Relaxed structures from a DFT study of Ga on Mo's site in MoSe2 (P63/mmc)

They can include metastable forms and reference structures, such as a clean host or a free molecule. Learned potentials proposed many of the starting structures, and made any amorphous part.

A periodic cell (GaMo17Se36, charge -3), relaxed in HSE06:
54
Lattice="9.916 0 0 4.958 8.5875 0 0 0 13.0926" pbc="T T T"
Se 1.691 0.909 1.643
Se 4.969 0.935 1.566
Se 6.614 3.818 1.64
Se 9.901 3.887 1.633
Se 4.961 6.674 1.644
Se 8.283 6.696 1.592
Se 11.559 6.704 1.571
Se 8.233 0.933 1.652
Se 3.277 3.799 1.654
Mo 3.405 1.848 3.262
Mo 6.507 1.883 3.259
Ga 9.945 1.935 3.262
Mo 4.949 4.762 3.261
Mo 8.243 4.863 3.258
Mo 11.565 4.884 3.259
Mo 6.674 7.563 3.264
Mo 9.923 7.639 3.261
Mo 13.156 7.552 3.263
Se 1.699 0.905 4.887
Se 8.233 0.929 4.872
Se 3.275 3.801 4.867
Se 6.616 3.818 4.876
Se 9.9 3.878 4.882
Se 4.961 6.672 4.884
Se 8.285 6.692 4.93
Se 4.972 0.934 4.956
Se 11.557 6.701 4.951
Se 3.304 1.907 8.158
Se 6.615 1.905 8.158
Se 9.917 1.909 8.161
Se 4.958 4.77 8.16
Se 8.264 4.769 8.159
Se 11.567 4.769 8.159
Se 6.609 7.632 8.159
Se 9.917 7.634 8.164
Se 13.223 7.636 8.156
Mo 1.658 0.954 9.801
Mo 4.962 0.961 9.803
Mo 8.266 0.956 9.802
Mo 3.306 3.817 9.802
Mo 6.614 3.816 9.802
Mo 9.918 3.823 9.804
Mo 4.96 6.683 9.803
Mo 8.263 6.68 9.803
Mo 11.576 6.68 9.802
Se 3.303 1.906 11.447
Se 6.615 1.906 11.448
Se 9.918 1.907 11.444
Se 4.958 4.769 11.445
Se 8.261 4.769 11.445
Se 11.569 4.77 11.446
Se 6.61 7.635 11.446
Se 9.918 7.633 11.441
Se 13.222 7.637 11.447
